Ba$_{3}$MgCd$_{2}$O$_{6}$ (C2, #5) | MACE-MPA-0+D3(BJ) (machine-learned potential) | G$_{Hill}$ 22.79 GPa | VRH Young's modulus 61.78 GPa | highest Gamma-point phonon wavenumber of the calculated cell 572.1 cm^-1 | mixing enthalpy with respect to P3121 BaMgO$_{2}$ and P3121 BaCdO$_{2}$ -0.030 meV/atom | Poisson's ratio (Hill) 0.355 | polycrystalline longitudinal sound velocity 4.284 km/s
α-SnS (Pnma, #62), -1.5% (001) biaxial strain | MS1 (remark: doubtful: the cell may not be fully relaxed) | volume per atom 25 Å³/atom [experiment: unstrained SnS (Pnma): volume 24.54 Å³/atom (diffraction)]
AlB$_{3}$NAs$_{3}$ (Pm, #6) | SCAN (remark: doubtful: it includes the strain energy of another functional's geometry) | E$_{form}$ 0.2 eV/atom
Mn$_{2}$FeNi (Pmm2, #25), under 2 GPa | LDA | computed VBM–CBM gap 0.0 eV
InSbS$_{4}$ (P2/m, #10) | MACE-MPA-0+D3(BJ) (machine-learned potential) (remark: doubtful: it relaxed to a cell whose proportions differ from the given one's by over 8%) | lowest zone-center optical phonon frequency (negative if imaginary) 74.41 cm^-1
Au3InSnBi (R3) | MACE-MPA-0 (machine-learned potential) | lowest zone-center optical phonon frequency (negative if imaginary) 25.66 cm^-1
ordered BeS$_{0.5}$Se$_{0.5}$ (P$\bar{4}$m2, #115), under 4.5 GPa | PET-OMat-S+D3(BJ) (machine-learned potential) | volume per atom 15 Å³/atom
ordered YRh$_{2}$Al$_{1.5}$Ga$_{0.5}$ (Amm2, #38) | PET-MAD-S 1.6 (machine-learned potential) | G$_{Hill}$ 48.30 GPa | VRH Young's modulus 128.1 GPa | highest Gamma-point phonon wavenumber of the calculated cell 389.1 cm^-1 | mixing enthalpy with respect to I4/mmm YRh$_{2}$Ga$_{2}$ and I4/mmm YRh$_{2}$Al$_{2}$ -4.080 meV/atom | Poisson's ratio (Hill) 0.327 | polycrystalline longitudinal sound velocity 5.192 km/s
HfZrZnN (C2/m, #12) | PET-OMat-S (machine-learned potential) | volume per atom 16 Å³/atom
MgSn$_{2}$P$_{2}$ (Cmc2$_{1}$, #36) | MACE-MPA-0 (machine-learned potential) | volume per atom 25 Å³/atom
Au$_{3}$AgCu$_{2}$ (P4/mmm, #123) | PET-OMAD-S (machine-learned potential) | elastic stiffness constant C$_{44}$ 53.11 GPa | Poisson's ratio (Hill) 0.383 | polycrystalline longitudinal sound velocity 3.591 km/s | v$_{t}$ (polycrystal) 1.565 km/s | Debye temperature from elastic constants 213.1 K
CuZn$_{2}$Ge (P6$_{3}$/mmc, #194) | r²SCAN | average DOS within approximately ±0.2 eV of the Fermi level 0.312 states/eV per atom